Calculated properties

| compound | space group | case | method | result | experiment |
|---|---|---|---|---|---|
| TiZrO4 | Cmmm | - | GW (G0W0@PBE) | calculated band gap 3.55 eV | TiZrO4 (alloy, Pbcn): band gap = 3.65 eV (diffuse reflectance at room temperature) |
| Li2ScCoF7 | Imma | - | PBE+U | formation energy -3.27 eV per atom | - |
| Hf5CuSn3 | P63/mcm | - | vdW-DF-cx | density of states within about 0.4 eV of the Fermi level 0.706 states/eV per atom | - |
| CoMg2 | P-3m1 | - | EAM (force field) | volume 18.3 Å³ per atom | - |
| zinc-blende boron monophosphide | - | under biaxial strain of +2.4% in the (110) plane | GFN1-xTB (tight binding) | energy relative to the unstrained cell 16.45 meV/atom; mean in-plane stress, positive in tension 8.823 GPa | - |
| φ-AgIn2 | I4/mcm | (001) in-plane biaxial strain of +1.6%, no out-of-plane cell relaxation | r2SCAN meta-GGA | mean distance to the nearest neighbour 2.957 Å | - |
| NbWS2Te2 | P3m1 | - | PBE+D3(BJ) | lattice constant a 3.386 Å; lattice constant c 12.87 Å; density 7.748 g/cm³; mean distance to the nearest neighbour 2.543 Å; shortest distance from W to its first shell of neighbours 2.437 Å; longest distance from W to its first shell of neighbours 2.724 Å | - |
| AgAuF4 | I4/mcm | +1% biaxial strain in the (001) plane | PBEsol+D3(BJ) | calculated band gap 0.87 eV | - |
| HfNbC2 | P-6m2 | - | DFT (PBE) | volume 12.2 Å³ per atom | - |
| PdZnAl4 | I422 | (100) in-plane biaxial strain of +2.4%, no out-of-plane cell relaxation | DFT-LDA | density of states within about 0.2 eV of the Fermi level 0.382 states/eV per atom | - |
| TaCo2 | Fd-3m | - | DFT (PBEsol) | density of states within about 0.2 eV of the Fermi level 1.399 states/eV per atom; spin polarisation near the Fermi level -16.28 %; largest spin moment on one atom 0.305 μB | - |
| 1T-SnSe2 | P-3m1 | - | MACE-MPA-0+D3(BJ) (machine-learned potential) | volume 25.8 Å³ per atom | volume = 25.64 Å³/atom (diffraction) |